DFT results

When RuTi3CN [Amm2] is calculated with HSE06, the calculated band gap is 0.00 eV. We ran HSE06 on Mg2TeSe [P4/mmm] (1 + 1 superlattice) and found that its calculated band gap is 1.41 eV. When Ba1 Lu2 O4 [Cmcm, no. 63] is calculated with HSE12s, the calculated band gap is 4.68 eV. We ran HSE06 on YScCdAg [P4mm] and found that its calculated band gap is 0.00 eV. We ran DSH+SOC on ordered Al0.25Sc0.25In0.5N [I4/mmm, no. 139] (under 8 GPa) and found that its calculated band gap is 2.58 eV. We ran HSE06 on Al3 Hf1 Ir3 Mg3 Ti2 [Imm2, no. 44] and found that its calculated band gap is 1.61 eV. When AlNbO4 [F-43m] (on the lattice of AlVO4) is calculated with BLYP, the calculated band gap is 5.16 eV. We ran r2SCAN on ordered K0.5Li0.5O [P63/mmc, no. 194] and found that its calculated band gap is 2.17 eV. When PdP2 (palladium diphosphide) [C2/c, no. 15] (-1.6% uniaxial strain parallel to [001]) is calculated with B3PW91, the calculated band gap is 1.42 eV. Experiment gives unstrained PdP2 (C2/c) a band gap of 0.65 eV. When Ca1 Pb1 S1 Se1 [R3m, no. 160] is calculated with mTASK, the calculated band gap is 3.13 eV. When Y6Al2O [Fm-3m] is calculated with HSEsol, the calculated band gap is 0.00 eV. When Pd1 Sr2 [Fm-3m, no. 225] is calculated with r2SCAN, the calculated band gap is 0.00 eV. When Rb2LiIrBr6 [P-3m1] is calculated with TM, the calculated band gap is 1.69 eV. When Br2 Na4 O1 [I4/mmm, no. 139] is calculated with optB86b-vdW, the calculated band gap is 2.07 eV. We ran LDA on Ti1 V3 [P4/nmm, no. 129] and found that its calculated band gap is 0.00 eV. We ran HSE06 on Ag1 Cd1 Cu1 Se2 Si1 Te2 [P1, no. 1] and found that its calculated band gap is 1.27 eV. We ran DD-r2SCANH on sphalerite-type cadmium selenide and found that its calculated band gap is 1.86 eV. In the lab, CdSe (F-43m) shows a band gap of 1.7 eV (sphalerite, 300 K, direct). We ran mBJ on PbCd3Se2Te2 [Amm2] and found that its calculated band gap is 1.70 eV. We ran HISS on Al5 C3 N1 [P63mc, no. 186] and found that its calculated band gap is 2.05 eV. Experiment gives Al5 C3 N1 (alloy, P63/mmc) a band gap of 2.2 eV. We ran r2SCAN on Hg1 Sn1 Te4 Zn2 [I-4, no. 82] (remark: doubtful: the gap is so narrow that the bands may be crossed or inverted) and found that its calculated band gap is 0.09 eV. When Ag2 Cd1 Ge1 Te4 [I-42m, no. 121] is calculated with r2SCAN (remark: doubtful: the gap is so narrow that the bands may be crossed or inverted), the calculated band gap is 0.09 eV. When Ag1 Ga2 Na1 Te4 [I-4, no. 82] ((001)-plane biaxial strain: -2.25%) is calculated with WC, the calculated band gap is 0.77 eV. When Cu1 Sn1 Zr1 [P63mc, no. 186] (biaxially strained by +1.5% in the (0001) plane, cell otherwise fixed) is calculated with MGGAC, the calculated band gap is 0.00 eV. We ran r2SCANh+SOC on rock-salt PbSe [Fm-3m] (at 2 GPa) and found that its calculated band gap is 0.16 eV. In experiments on PbSe (halite, Fm-3m) at ambient pressure, the band gap is 0.26 eV (298 K). When BiSbTe5 [Cm] is calculated with HSE06+D3(BJ), the calculated band gap is 0.69 eV. When Hf1 S1 Se1 [P3m1, no. 156] is calculated with HSE06+D3(BJ), the calculated band gap is 0.84 eV. When C2 Sb2 Ti3 V1 [P3m1, no. 156] is calculated with r2SCAN, the calculated band gap is 0.00 eV. When Al2 C2 Ta3 Zr1 [P3m1, no. 156] is calculated with r2SCAN, the calculated band gap is 0.00 eV. When rock-salt YN [Fm-3m] is calculated with HISS, the calculated band gap is 1.61 eV. Experimentally, it has a band gap of 1.5 eV. We ran MS2 on Al2 N1 P1 [Pmn21, no. 31] and found that its calculated band gap is 0.63 eV. We ran LAK on In2AlBN4 [I-4] (+2% uniaxial strain along [110], other dimensions held) and found that its calculated band gap is 1.96 eV. We ran HSE06 on Mo3 Nb2 Ta1 [P2/m, no. 10] and found that its calculated band gap is 0.00 eV.